Calculated properties

[r²SCAN] TiCaAs₂(01-18) (space group R-3m, #166), slab: large: adsorption energy of H by r2SCAN = -0.28 eV
[HSEsol] AgInTe2 (space group I-42d): volume = 32.8 Å³/atom [experiment: volume 33.02 Å³/atom (diffraction)]
[r²SCAN] CaY16Zn7S32 (space group P-43m), (310) surface: surface energy = 0.69 J/m2
[the study of a defect (r2SCAN+rVV10, against HSE06's band edges)] bismuth disulfide (space group C2/m, #12), substitutional lutetium on the bismuth site: defect's formation energy in mid-gap, under the growth that favours it = 0.40 eV